Simulation summary

cubic La6In2O (1 1 0) surface (space group #225); r2SCAN (remark: on (110), next to La); energy of H2's fragments side by side in r2SCAN: -1.72 eV
cubic Hg27S26Cl (space group #216); HSE06; magnetic moment: 0.00 μB/atom
hexagonal Ni2HfSi (space group #194); PBEsol; shear modulus: 100 GPa; Young's modulus: 257 GPa
K2GeTe4 (space group P21/c); HSE06; theoretical band gap: 1.79 eV
Ge4TeSe3 (space group R3m); G0W0@r2SCAN (with r2SCAN's spin-orbit coupling added); theoretical least direct gap by G0W0 with spin-orbit coupling: 0.36 eV; theoretical excess of the least direct gap over the band gap by G0W0 with spin-orbit coupling: 0.06 eV
monoclinic Y2Zr2N3 (space group #12); r2SCAN; formation energy: -1.63 eV/atom
Ag16Ga7AlB8S32 (space group I-4), (102) surface; r2SCAN; surface energy: 0.43 J/m2
monoclinic Ba7In2Se6F8 (space group #12); r2SCAN; volume: 24.3 Å³/atom [observed: volume 23.82 Å³/atom (153 K, diffraction)]